NaLiTa2O6 in R3, R3 order with 23% unlike pairs by PBEsol → volume 12.2 Å³ per atom
AlGaN2 in P3m1, +1.2% uniaxial strain along [0001] by MACE-MPA-0+D3(BJ) (machine-learned potential) → volume 11.0 Å³ per atom
Y4Zn4AlPb in P4/m by PBEsol → volume 21.7 Å³ per atom
trigonal Hf₄SnS₇Se₃ in P3m1, +0.8% uniaxial strain along [11-20] by PET-OMat-S+D3(BJ) (machine-learned potential) → volume 22.7 Å³ per atom
hexagonal YTeF in P6₃/mmc by r2SCAN → volume 24.5 Å³ per atom
Ti4Pt7Ge6 in Im-3m, at 2.5 GPa by r2SCAN → volume 15.8 Å³ per atom
tetragonal La₄SnSe₃ in I4/mmm by PET-OMat-S (machine-learned potential) → volume 30.4 Å³ per atom
rhombohedral Ti₅Si in R32 by r2SCAN → volume 16.2 Å³ per atom
rhombohedral Zn₂STe in R3m by PET-OMat-S (machine-learned potential) → volume 24.8 Å³ per atom
monoclinic AgBi₂S₃Cl in P2₁/m, -1% biaxial strain in the (001) plane by PBEsol → volume 22.4 Å³ per atom [experiment: unstrained AgBi2S3Cl (P21/m): volume 23.39 Å³/atom (diffraction)]
monoclinic TaNb₂Ni₂Al₇ in Cm, +1.5% uniaxial strain along [010] by BEEF-vdW → volume 15.4 Å³ per atom
hexagonal Au₉InSn₂ in P-6m2, +3% biaxial strain in the (0001) plane by r2SCAN → volume 21.1 Å³ per atom
In3P2As in I-4m2 by PBEsol → volume 26.3 Å³ per atom
monoclinic LiAs₃O₈ in C2/m, -3% biaxial strain in the (001) plane by CHGNet 0.3.0 (machine-learned potential) → volume 12.2 Å³ per atom
trigonal SrCoGaO₆ in P-31c by r2SCAN → volume 13.0 Å³ per atom
monoclinic Ta₃SBr₇ in Cm, -1.5% uniaxial strain along [010] by rev-vdW-DF2 → volume 24.8 Å³ per atom
CrNbO3 in R-3c by r2SCAN → volume 11.6 Å³ per atom
crystalline borazine (BNH₂), at 0.5 GPa by rVV10 → volume 8.8 Å³ per atom [experiment: BNH2 (P43212) at ambient pressure: volume 10.14 Å³/atom (diffraction)]
tetragonal TiAu₄Zn₃ in P4/mmm by SG4 → volume 15.6 Å³ per atom
trigonal PtCu₅In₄ in P3m1 by MACE-MPA-0 (machine-learned potential) → volume 18.1 Å³ per atom
HgBe7S5Se3 in P3m1 by r2SCAN → volume 16.7 Å³ per atom
orthorhombic Ta₃Nb in Cmcm by r2SCAN → volume 18.1 Å³ per atom
orthorhombic La₃Pt₂Ge₂ in Immm by r2SCAN → volume 25.5 Å³ per atom
monoclinic Zn₆SSeTe₄ in Cm by LDA → volume 25.5 Å³ per atom